{"compound": "Al3ScN4", "space_group": "P3m1, no. 156", "system": "under an applied pressure of 16 GPa", "method": "WC", "hole mass (harmonic mean over directions) [m_e]": 1.211}
{"compound": "Al4GaInN6", "space_group": "P3m1, no. 156", "system": "(11-20) biaxial strain, ε = +2.4%", "method": "HSE06@PBE", "calculated smallest direct gap [eV]": 2.253}
{"compound": "Hf2AlTiC4", "space_group": "Pmmm", "system": "+1% uniaxial strain along [100]", "method": "DFT-LDA", "longest distance from Hf to its first shell of neighbours [Å]": 2.252, "mean transverse strain [%]": -0.241}
{"compound": "Hf3ZrSi4", "space_group": "Pmm2, no. 25", "system": "under an applied pressure of 9 GPa", "method": "GGA-PBE", "lattice constant a [Å]": 3.837, "lattice constant b [Å]": 7.599, "lattice constant c [Å]": 4.542, "density [g/cm³]": 9.265, "mean distance to the nearest neighbour [Å]": 2.697, "shortest distance from Si to its first shell of neighbours [Å]": 2.694}
{"compound": "Pd3CoGe2Si2", "space_group": "Pm, no. 6", "method": "GGA-PBE", "volume [Å³/atom]": 15.0}
{"compound": "hcp Cu", "system": "under an applied pressure of 3 GPa", "method": "GFN1-xTB (tight binding)", "remark": "without LO-TO splitting", "highest zone-center phonon [cm-1]": 167}
{"compound": "Al3As2Sb", "space_group": "Imm2, no. 44", "method": "GGA-PBE", "remark": "doubtful: it includes the strain energy of another functional's geometry", "formation energy [eV/atom]": -0.36}
{"compound": "Al2Pt", "space_group": "I4/mcm", "system": "on the lattice of Al2Cu", "method": "r2SCAN meta-GGA", "mean distance to the nearest neighbour [Å]": 2.512, "mean distance from the Pt site to its 10 nearest neighbours [Å]": 2.533}
{"compound": "LaB2O4Cl", "space_group": "P-1", "system": "at 8 GPa", "method": "GGA-PBEsol", "remark": "doubtful", "hole mass (harmonic mean over directions) [m_e]": 1.943}
{"compound": "hexagonal GaInO3", "system": "(11-20) biaxial strain, ε = -1.5%", "method": "DFT-LDA", "strain normal to the (11-20) plane [%]": 1.647}
{"compound": "BAs", "space_group": "P63/mmc", "system": "+1.5% biaxial strain in the (0001) plane", "method": "rev-vdW-DF2", "lowest optical phonon at the zone centre (negative if imaginary) [cm⁻¹]": 26.80}
{"compound": "NbTaB2", "space_group": "Cc, no. 9", "method": "GGA-PBE", "remark": "doubtful: it includes the strain energy of another functional's geometry", "formation energy [eV/atom]": -0.80}
{"compound": "Ga2ScB3N6", "space_group": "P3m1", "method": "GGA-PBE", "formation energy [eV/atom]": -0.49}
{"compound": "Zr2CaSrO6", "space_group": "P4/mmm, no. 123", "method": "SevenNet-l3i5+D3(BJ) (machine-learned potential)", "lowest optical phonon at the zone centre (negative if imaginary) [cm⁻¹]": -200.7}
{"compound": "TiAlPbLaO6", "space_group": "F-43m, no. 216", "method": "HSE06 hybrid DFT", "calculated band gap [eV]": 3.82}
{"compound": "matlockite-type SrFBr", "system": "under +1.8% shear between [001] and [110]", "method": "GGA-PBEsol", "calculated band gap [eV]": 5.01}
{"compound": "CsSb", "space_group": "P63/mmc, no. 194", "method": "GGA-PBEsol", "formation energy [eV/atom]": 0.62}
{"compound": "ZnCd4MgS6", "space_group": "P3m1, no. 156", "method": "GGA-PBEsol", "static dielectric constant": 9.0}
{"compound": "TlRbO2", "space_group": "R-3m, no. 166", "method": "GGA-PBEsol", "volume [Å³/atom]": 16.6}
{"compound": "VZrHf2", "space_group": "Imm2, no. 44", "system": "(001) biaxial strain, ε = -1%", "method": "PET-OMat-S (machine-learned potential)", "volume [Å³/atom]": 20.4}
{"compound": "Mg3CdSeTe3", "space_group": "P4/mmm, no. 123", "method": "PW91", "formation energy [eV/atom]": -0.78}
{"compound": "BaS2", "space_group": "C2/c, no. 15", "system": "(001) biaxial strain, ε = +2%", "method": "WC", "volume [Å³/atom]": 29.1, "expt.": "unstrained BaS2 (C2/c): volume = 29.04 Å³/atom (diffraction)"}
{"compound": "rutile NiF2", "space_group": "P42/mnm", "method": "GGA-PBEsol", "volume [Å³/atom]": 10.9, "expt.": "volume = 11.12 Å³/atom (diffraction)"}
{"compound": "VEr", "space_group": "P-6m2, no. 187", "method": "PET-OMat-S (machine-learned potential)", "remark": "doubtful: it relaxed to a cell whose proportions differ from the given one's by over 8%; without LO-TO splitting", "highest zone-center phonon [cm-1]": 155}